Calculated properties

Crystal	Space group	Case	experiment	Functional	Volume [Å^3/atom]
SnSi3O8	Cmmm	-	-	PBEsol	8.9
Ga3Sc2La	P4/mmm	-	-	r2SCAN	21.1
CdAl4As4Se	R3m	-	-	r2SCAN	23.8
LiNaK2SSe	Pmm2	-0.5% biaxial strain in the (100) plane	-	PET-MAD-S 1.6+D3(BJ) (machine-learned potential)	24.3
GeSn2Si	Cm	-	-	r2SCAN	29.6
Bi4TeSe5	Cm	-	-	r2SCAN+D3(BJ)	30.1
NaC	P-62m	-	NaC (I41/acd): volume 18.29 Å³/atom (diffraction)	LDA	15.1
Ta2CsNaS4	P-3m1	-	-	r2SCAN	20.0
Mg2SiO4	Imma	-	Mg2SiO4 (Pnma): volume 10.34 Å³/atom (diffraction)	r2SCAN	9.6
NbHfY2Si2	P-4m2	-	-	OFR2	21.2
omega-Nb	-	-	Nb (Im-3m): volume 17.98 Å³/atom (diffraction)	r2SCAN	18.4
CoRuSc2	Fm-3m	-	-	MS2	15.7
CdGeN2	I-42d	-	-	PET-MAD-S 1.6 (machine-learned potential)	13.1
MgS	P42/mnm	-1% biaxial strain in the (110) plane	unstrained MgS (Fm-3m): volume 17.61 Å³/atom (diffraction)	r2SCAN	23.3
NiTiSi4	R-3m	-	-	r2SCAN	14.6
ZnPtSi	F-43m	-	-	PET-MAD-S 1.6 (machine-learned potential)	16.3
AlGa2In2As5	R3m	-	-	PET-OMat-S (machine-learned potential)	26.1
Al2PtNi	P4/mmm	-	-	r2SCAN+rVV10	13.1
α-Sn	Fd-3m	-	volume 34.19 Å³/atom (diffraction)	rSCAN	35.5
LaNa2RbI6	R3	-	-	SevenNet-l3i5+D3(BJ) (machine-learned potential)	42.4
AlCuZnHf	F-43m	-	-	r2SCAN+SOC	15.3
GeC	Ama2	-	-	optPBE-vdW	17.0
SnGe5P6	Cm	at 6 GPa	-	HSE06+D3(BJ)	19.4
PdPtFeTa	I-4m2	-2% biaxial strain in the (001) plane	-	MS1	14.2